First-principles data

SevenNet-0 (machine-learned potential) gives BeCd3Se2Te2 (C2) a transverse speed of sound in a polycrystal of 1.564 km/s and an elastic Debye temperature of 170.4 K.
vdW-DF-cx gives MgZnO2 (P3m1, trigonal) (uniaxial strain ε = +1.5% along [0001]) an energy relative to the unstrained cell of 0.839 meV/atom and a uniaxial stress, positive in tension of 1.626 GPa.
PBEsol predicts that tetragonal perovskite SrRuO3 (I4/mcm, tetragonal) (+1% (110) biaxial strain, out-of-plane dimension fixed) has a net magnetic moment of 0.34 μB/atom. Measurements on unstrained SrRuO3 (orthorhombic distorted perovskite (GdFeO3 type), Pnma) find a saturation moment per atom of 0.28 μB (high-field magnetization).
PET-MAD-S 1.6 (machine-learned potential) predicts that SrCaMg4Zn2Sn2 (Amm2) has a volume of 25.2 Å³/atom.
PBEsol gives BaHfAs2 (R-3m, rhombohedral) a density of states within about 0.2 eV of the Fermi level of 0.188 states/eV per atom and a mean Fermi velocity of 5.885 10⁵ m/s.
GFN1-xTB (tight binding) predicts that BeSe (P4_2/mnm, tetragonal) (uniaxial strain ε = -1% along [001]) has an energy relative to the unstrained cell of 0.978 meV/atom and a uniaxial stress, positive in tension of -1.780 GPa.
PBE0 predicts that MgCd4S5 (R3m, rhombohedral) has an elastic constant C33 of 97.82 GPa, an elastic constant C44 of 16.63 GPa, a Poisson's ratio (Hill average) of 0.355, a longitudinal speed of sound in a polycrystal of 4.492 km/s, a transverse speed of sound in a polycrystal of 2.128 km/s and an elastic Debye temperature of 244.2 K.
r²SCAN gives K2FeGeTe4 (I-42m, tetragonal) (+1% [001] uniaxial strain, lateral dimensions fixed) a net magnetic moment of 0.50 μB/atom.